Simulation summary

CsFeZn$_{3}$F$_{9}$ (#188)
functional: r²SCAN
largest local magnetic moment (spin contribution): 3.710 μ_B

K$_{2}$TaNbO$_{6}$ (#99), +1.5% uniaxial strain along [100]
functional: GW (G0W0 from PBE)
theoretical E$_{gap}$: 2.58 eV
measured: unstrained KTa0.5Nb0.5O3 (alloy): band gap 3.6 eV

Co$_{7}$PtPd$_{6}$ (#123)
functional: EAM (force field)
min. optical phonon freq. at Γ (imag. as negative): 35.92 cm^-1

copper thiochromite (#12)
functional: GGA-PBEsol
remark: not the ground state
density of electronic states g(E) within roughly 0.2 eV on either side of the Fermi level: 0.550 states/eV per atom
spin polarisation near the Fermi level: -3.87 %
largest local magnetic moment (spin contribution): 1.082 μ_B
energy per atom referenced to the Fd$\bar{3}$m structure: 70.27 meV per atom

CoNi$_{3}$Si$_{8}$ (#47), -1.5% biaxial strain in the (001) plane
functional: PET-OMat-S (machine-learned potential)
V/N: 12.9 Å³/atom

ScCuCo$_{2}$S$_{4}$ (#123)
functional: SCAN
remark: doubtful
V/N: 15.9 Å³/atom

Al4Se3S (P3m1), on the lattice of Ga4Se3S
functional: PBE+D3(BJ)
avg. NN distance r$_{NN}$: 2.426 angstrom
mean distance d$_{avg}$ of the 4 nearest atoms from the Al site: 2.458 angstrom

LaMn$_{2}$Si$_{2}$ (#139)
functional: GGA-PBEsol
V/N: 16.5 Å³/atom
measured: volume 17.96 Å³/atom (diffraction)

LiY$_{2}$Pt (#225)
functional: SCAN
density of electronic states g(E) within roughly 0.2 eV on either side of the Fermi level: 0.716 states/eV per atom
mean Fermi velocity ⟨v$_{F}$⟩: 3.575 10⁵ m/s

wurtzite copper(I) chloride (#186), -3% biaxial strain in the (0001) plane
functional: PET-OMat-S (machine-learned potential)
min. optical phonon freq. at Γ (imag. as negative): 30.42 cm^-1

W$_{2}$Mo$_{2}$S$_{3}$Se$_{5}$ (#6)
functional: PBE+D3(BJ)
a-axis length: 5.588 angstrom
b-axis length: 3.231 angstrom
c: 12.57 angstrom
calculated density: 7.689 g/cm³
avg. NN distance r$_{NN}$: 2.455 angstrom
angle β between the conventional lattice vectors a and c: 90.41 deg

Pb$_{2}$HfTiO$_{6}$ (#225)
functional: rSCAN
theoretical lowest direct bandgap: 2.919 eV